Lattice constant a, by material and method

Pt3O4 (Pm-3n): calculated: r2SCAN meta-GGA 5.606 Å | expt.: 5.585 Å (NaxPt3O4 type, X-ray powder diffraction)
D024 ZrPd3 (P63/mmc): calculated: HSE06 hybrid DFT 5.631 Å; DFT (PBE) 5.684 Å; DFT (PBEsol) 5.603 Å; vdW-DF3-opt2 5.639 Å; r2SCAN meta-GGA 5.646 Å | expt.: 5.612 Å (DO24); 5.623 Å (TiNi3 type); 5.61 Å (hP16)
Cr (Pm-3n): calculated: r2SCAN meta-GGA 4.509 Å | expt.: 4.588 Å (Cr3Si type)
Ba2ZrS4 (I4/mmm): calculated: DFT-LDA 4.883 Å; HSE06 hybrid DFT 4.972 Å; PBE+D3 4.941 Å; DFT (PBEsol) 4.927 Å; PBE0 4.971 Å | expt.: 4.854 Å (single crystal, 100 K, single-crystal X-ray diffraction)
YbMn2Ge2 (I4/mmm): calculated: DFT (PBEsol) 3.875 Å | expt.: 4.043 Å (diffraction); 4.067 Å (CeAl2Ga2 type)
spinel MnCr2S4 (Fd-3m): calculated: DFT-LDA 9.691 Å; HSE06 hybrid DFT 10.15 Å; r2SCAN meta-GGA 10.1 Å; vdW-DF-cx 9.932 Å; DFT (PBEsol) 9.859 Å | expt.: 10.129 Å (spinel); 10.07 Å (spinel); 10.116 Å (X-ray diffraction of powdered crystals); 10.11 Å (spinel)
URu3B2 (P6/mmm): calculated: DFT (PBEsol) 5.445 Å | expt.: 5.476 Å (hexagonal CeCo3B2 type, subcell)
Tb2BiO2 (I4/mmm): calculated: DFT (PBEsol) 3.848 Å; DFT (PBE) 3.924 Å | expt.: 3.896 Å (powder); 3.896 Å (ThCr2Si2 type); 3.9 Å (ThCr2Si2 type, nominal starting composition Tb2O1.6Bi1.4, powder XRD Rietveld)
SrPdF4 (I4/mcm): calculated: r2SCAN meta-GGA 5.827 Å; DFT (PBE) 5.922 Å | expt.: 5.793 Å (KBrF4 type)
TbNiBi (F-43m): calculated: DFT (PBEsol) 6.395 Å | expt.: 6.413 Å (polycrystal, powder X-ray diffraction)
Na2MnGe2Se6 (I4/mcm): calculated: DFT (PBEsol) 7.715 Å; DFT (PBE) 7.963 Å; HSE06 hybrid DFT 8.06 Å; PBE0 8.045 Å; r2SCAN meta-GGA 7.871 Å | expt.: 7.772 Å (153 K, diffraction)
COS (R3m): calculated: HSE06+D3 6.356 Å | expt.: 6.21 Å (F0_2, below 135 K)